First-principles data

According to DFT (PBE), PbRuO3 (space group Pm-3m) (at 7.5 GPa) has a volume of 12.1 A^3/atom.

At the r2SCAN+rVV10 level, monoclinic ordered SnS1.5Se0.5 (space group No. 8) shows a relative energy taking the Cm atomic ordering with 38% unlike-species pairs as zero of 3.864 meV atom⁻¹.

According to DFT (PBE), Al2Rh (space group P4/mmm) has a min. optical phonon freq. at Γ (imag. as negative) of 179.3 cm^-1.

According to DFT (PBEsol), monoclinic ordered SrHf0.5Zr0.5O3 (space group No. 14) ((001) in-plane biaxial strain of +2.4%) has an average electron effective mass of 0.62 m_0.

According to DFT (PBEsol), MnP-type iron monophosphide (space group No. 62) ((001) in-plane biaxial strain of -2%) (remark: not the ground state) has an a-axis lattice constant of 4.994 Å, a lattice parameter b of 2.947 Å, a unit-cell edge length c of 5.783 Å, a mass density of 6.776 g cm⁻³, a mean NN distance of 2.190 Å and a shortest Fe–neighbor distance in the first coordination shell of 2.190 Å. As measured, FeP (orthorhombic MnP-type, Pnma) has a = 5.197, b = 3.099, c = 5.794 Å (300 K, Pnma setting, diffraction, on the paper's own axes). As measured, unstrained FeP (orthorhombic, Pnma) has a density of 6.07 g/cm³.

According to PW91, trigonal ordered Hg0.25Zn0.75S (space group No. 156) ((0001) in-plane biaxial strain of +0.75%) has an average electron effective mass of 0.12 m_0.

At the DFT (PBEsol) level, hexagonal Co3Ge2 (space group No. 187) shows a polycrystalline transverse sound velocity of 2.939 km/s and a ΘD (elastic) of 423.1 K.

According to DFT-LDA, rhombohedral LiSbO2 (space group No. 166) (remark: without LO-TO splitting) has a highest phonon wavenumber at q = 0 (without LO–TO splitting) of 424 cm^-1.

At the r2SCAN meta-GGA level, monoclinic SnGe2S3 (space group No. 8) shows a directionally averaged hole effective mass (harmonic mean) of 0.454 m_0.

At the DFT-LDA level, tetragonal PtAl (space group No. 123) (in the PtFe lattice) shows a DOS within ~0.4 eV of EF of 0.258 states/eV per atom.

At the AM05 level, monoclinic ordered Ta0.4Nb0.6N (space group No. 12) shows a volume of 10.5 A^3/atom.

At the mBJ level, trigonal InGa2Al3N6 (space group No. 156) (ε_[0001] = -3%, uniaxial) shows an average electron effective mass of 0.38 m_0.

According to DFT (PBEsol), Ga4NSb3 (space group P-4m2) has a DOS within ~0.2 eV of EF of 0.222 states/eV per atom.

According to PET-OMAD-S (machine-learned potential), monoclinic AgCuAl2 (space group No. 10) ((001) in-plane biaxial strain of -1.2%) (remark: without LO-TO splitting) has a highest phonon wavenumber at q = 0 (without LO–TO splitting) of 368 cm^-1.

According to DFT (PBE), argutite (germanium dioxide) (+1.12% [110]/[001] shear strain) has a computed band-gap energy of 1.66 eV. As measured, unstrained GeO2 (rutile, P42/mnm) has a band gap of 4.68 eV (10 K, optical absorption).

At the DFT (PBE) level, rhombohedral Sr2Hg4TlIn (space group No. 166) shows a computed band-gap energy of 0.00 eV.

According to MACE-MPA-0 (machine-learned potential), trigonal AgInOS (space group No. 156) has a volume of 20.4 A^3/atom.

At the DFT (PBEsol) level, trigonal Pt2Pd3Ge2Sn3 (space group No. 156) (external pressure of 2 GPa) shows a volume of 19.4 A^3/atom.

At the DFT (PBE) level, tetragonal lead titanate shows a volume of 14.1 A^3/atom. In experiments on PbTiO3 (P4mm), the volume is 12.62 Å³/atom (298 K, diffraction).

At the DFT (PBEsol) level, rock-salt silver fluoride shows a Fermi-surface average of vF of 2.228 10⁵ m/s.

According to MACE-MPA-0 (machine-learned potential), CoNiAl2 (space group P4/mmm) (at 12 GPa) (remark: without LO-TO splitting) has a highest phonon wavenumber at q = 0 (without LO–TO splitting) of 426 cm^-1.

According to SevenNet-l3i5 (machine-learned potential), SnGe13 (space group Cm) (remark: without LO-TO splitting) has a highest phonon wavenumber at q = 0 (without LO–TO splitting) of 227 cm^-1.

At the GW (G0W0 from PBE) level, 1T-hafnium disulfide shows a computed band-gap energy of 1.84 eV. Experiment gives it a band gap of 1.99 eV (1T, CdI2-type, 300 K, optical absorption).

At the DFT (PBE) level, Lu3NiGa5 (space group P-62m) (-1% uniaxial strain along [0001]) shows a mean transverse normal strain of 0.246 %.